Simulation summary

formula & space group & system & theory & remark & result & measured \\
\hline
GdCrNbN$_{4}$ & Amm2 & - & r2SCAN & - & ΔE$_{f}$ -1.12 eV atom⁻¹ & - \\
KO3 & I4/mcm & compare: mixture & PBE against the same mixture & - & formation energy from competing phases (GGA-PBE) 12 meV per atom & - \\
MnVO(PO$_{4}$) & C2/c & - & r2SCAN+U & the magnetic order is undecided & largest local moment 4.05 μB; magnetisation μ$_{0M}$ 0.92 T; energy of the lowest non-ferromagnetic order relative to the ferromagnetic state 0.6 meV per magnetic atom & - \\
Bi2Ru2O7 & Fd-3m & - & PBEsol & - & density 9.03 g/cm3; D(E$_{F}$) 0.17 per eV per atom & - \\
LiCuNbBr$_{7}$ & C2/m & - & r2SCAN+rVV10 & - & ΔE$_{f}$ -1.01 eV atom⁻¹ & - \\
Ba$_{2}$Sb & I$\bar{4}$2d & - & r2SCAN+rVV10 & - & calculated E$_{g}$ 0.00 eV & - \\
cubic dititanium carbide & - & - & PBE & - & cell volume per atom 13.4 Å^3/atom & - \\
MnO & P63/mmc & - & r2SCAN+U & - & energy of the lowest non-altermagnetic order relative to the lowest altermagnetic order 0.2 meV per magnetic atom & - \\
CoFeVO$_{4}$ & Imma & - & r2SCAN+U & - & cell volume per atom 10.7 Å^3/atom & - \\
Mn$_{4}$AuAl & P4/mmm & - & r2SCAN & - & ΔE$_{f}$ -0.26 eV atom⁻¹ & - \\
LiBC & P63/mmc & - & HSE06 & - & ΔE$_{f}$ -0.41 eV atom⁻¹ & - \\
Fe2Co2RhIr3 & R3m & - & r2SCAN & - & cell volume per atom 13.3 Å^3/atom & - \\
BiBr & C2/m & - & vdW-DF-cx & - & net magnetization 0.00 μB/atom & - \\
tetragonal dimanganese antimonide & - & - & PBE & - & largest local moment 3.35 μB; magnetisation μ$_{0M}$ 0.31 T; abs((N_↑ − N_↓)/(N_↑ + N_↓)) at E$_{F}$ 23 %; energy of the lowest non-ferromagnetic order relative to the ferromagnetic state -124 meV per magnetic atom & ordered moment = 3.87 μB (Cu2Sb type, for Mn, M(II) site), saturation magnetisation = 0.29 T (293 K) \\
SrAg$_{2}$GeSe$_{4}$ & I222 & - & HSEsol & - & net magnetization 0.00 μB/atom & - \\
Pb3TaS2 & P-6m2 & - & r2SCAN+rVV10 & - & density 9.83 g/cm3; energy above the convex hull of competing phases 41 meV per atom; cohesive energy 4.61 eV atom⁻¹; D(E$_{F}$) 0.44 per eV per atom & - \\
disilver trioxide & Fdd2 & - & r2SCAN & - & net magnetization 0.00 μB/atom & - \\
copper vanadium selenide & P$\bar{4}$3m & - & PBE & - & density 5.16 g/cm3; energy above the convex hull of competing phases -142 meV per atom; cohesive energy 3.80 eV atom⁻¹ & - \\
K2BaBr6 & P4/mmm & no spin & r2SCAN & - & ΔE$_{f}$ -1.62 eV atom⁻¹ & - \\
ZrAl & P4/mmm & - & r2SCAN & - & cell volume per atom 19.2 Å^3/atom & - \\
ThMn12-type titanium beryllide & - & - & r2SCAN+rVV10 & - & density 2.33 g/cm3; energy above the convex hull of competing phases -2 meV per atom; cohesive energy 4.12 eV atom⁻¹; D(E$_{F}$) 0.22 per eV per atom & density = 2.26 g/cm³ (X-ray density) \\
KTlO2 & R-3m & - & r2SCAN+rVV10 & - & cell volume per atom 15.5 Å^3/atom & - \\
EuAsO4 & I41/a & - & PBEsol & - & Hubbard-I f-to-conduction-band excitation energy 8.4 eV & - \\
Sc$_{2}$MoB$_{6}$ & R$\bar{3}$m & - & r2SCAN & - & cell volume per atom 9.3 Å^3/atom & - \\
barium tellurite & P2$_{1}$/m & - & HSE06 & - & calculated minimum vertical gap between the valence and conduction bands 3.88 eV; density 5.51 g/cm3; energy above the convex hull of competing phases -30 meV per atom & smallest direct gap = 3.8 eV (powder, diffuse reflectance) \\
NaNi$_{2}$O$_{4}$ & P2$_{1}$/m & - & r2SCAN & the magnetic order is undecided & largest local moment 0.81 μB; magnetisation μ$_{0M}$ 0.15 T; energy of the lowest non-ferromagnetic order relative to the ferromagnetic state 0.0 meV per magnetic atom & - \\
NiGeO$_{3}$ & R$\bar{3}$ & - & r2SCAN & - & density 6.21 g/cm3; energy above the convex hull of competing phases 28 meV per atom; cohesive energy 4.98 eV atom⁻¹ & - \\
Ag2BaSnSe4 & I222 & - & r2SCAN & - & density 5.71 g/cm3; energy above the convex hull of competing phases -33 meV per atom; cohesive energy 3.52 eV atom⁻¹ & density = 5.941 g/cm³ (orthorhombic, X-ray density) \\
cubic indium(III) nitride & - & - & mBJ & - & calculated TB-mBJ direct–fundamental bandgap difference ΔE$_{g}$ 0.00 eV & - \\
Pb$_{2}$ThXeO$_{4}$ & P4/mmm & - & r2SCAN+rVV10 & - & ΔE$_{f}$ -2.20 eV atom⁻¹ & - \\
Ti$_{2}$VH$_{7}$ & Cmcm & - & PBEsol & - & cell volume per atom 6.1 Å^3/atom & - \\
NiMnF$_{6}$ & P$\bar{3}$1c & - & r2SCAN+U & - & net magnetization 0.62 μB/atom & NiMnF6 (phase not stated): saturation moment per atom = 0.569 μB (4.2 K) \\